With PBEsol+DMFT, we obtain for Ni2Y2Te (P-6m2) (biaxial ε_∥ = +1%, (0001) plane) a calculated bandgap energy of 0.00 eV. With WC, we obtain for AlTaZrC (P63mc) a calculated bandgap energy of 0.00 eV. With DFT-PBEsol, we obtain for AlGaO3 (P21/m) (using the ScAlO3 cell parameters) a calculated bandgap energy of 2.53 eV. Experimentally, AlGaO3 (alloy, R-3c) has a band gap of 6.45 eV (film, XPS energy-loss onset). With LDA+SOC, we obtain for Au3Ti2Mg (P4/mmm) a calculated bandgap energy of 0.00 eV.